{"compound": "NiAs-type TiSe", "method": "GGA-PBE", "average volume per atom [A^3/atom]": 17, "experimental value": "volume 17.06 Å³/atom (diffraction)"}
{"compound": "HgTaS2", "space_group": "P-6m2, no. 187", "method": "GGA-PBE", "ΔHf [eV/atom]": -0.8}
{"compound": "(111)-oriented antiperovskite La3InO surface", "space_group": "Pm-3m, no. 221", "method": "r2SCAN+rVV10", "surface energy per unit area [J m-2]": 1.2}
{"compound": "CuZnBr3", "space_group": "C222, no. 21", "system": "point defect Se(Br)", "method": "r2SCAN+rVV10", "width of the acceptor-related luminescence band at room temperature [eV]": 0.29, "defect Huang-Rhys factor S": 17.5}
{"compound": "PtZnSn", "space_group": "F-43m", "method": "r²SCAN", "crystal density [g/cc]": 10.75, "E_hull (compound itself excluded from the hull) [meV per atom]": 8, "atomisation energy per atom [eV/atom]": 3.96, "D(EF) [per eV per atom]": 0.36}
{"compound": "In4PAs3 on AlGaSb2 at −1% strain, cation first", "method": "GGA-PBEsol", "magnitude of ε_barrier [%]": 0.645}
{"compound": "LiMgAlF6", "space_group": "P312", "method": "r²SCAN", "surface energy weighted by Wulff facet area fractions [J m-2]": 0.55, "percentage area of the main crystallographic form in the equilibrium habit [%]": 41, "equilibrium morphology flatness": 2.5, "elongation of the equilibrium crystal habit": 1, "sphericity (Wulff construction)": 0.82, "E_f of a 5 nm nanoparticle [eV/atom]": -3.641}
{"compound": "SnS with 30% SnSe, doped with 10^18.4 cm⁻³ Na, grown at 350 °C with anion share 1", "method": "VASP (PBEsol)", "log₁₀ of the hole density in cm⁻³": 19.36, "log10 dopant solubility [cm^-3]": 20.27, "dopant chemical potential relative to saturation [eV]": -0.399}
{"compound": "(111)-oriented AcH3 surface", "space_group": "Fm-3m, no. 225", "system": "another cut", "method": "r2SCAN+rVV10", "remark": "may be polar", "surface energy per unit area [J m-2]": 1.3}
{"compound": "ZnSc2O4", "space_group": "Fd-3m", "method": "r²SCAN", "remark": "without LO-TO splitting", "highest Γ-point phonon frequency [cm-1]": 633}
{"compound": "MgNi2GaGe", "space_group": "P3m1, no. 156", "method": "r²SCAN", "net magnetization [μB per atom]": 0.0}
{"compound": "(001)-oriented CrB-type ZrAl surface", "method": "r²SCAN", "vacuum work function [eV]": 3.8}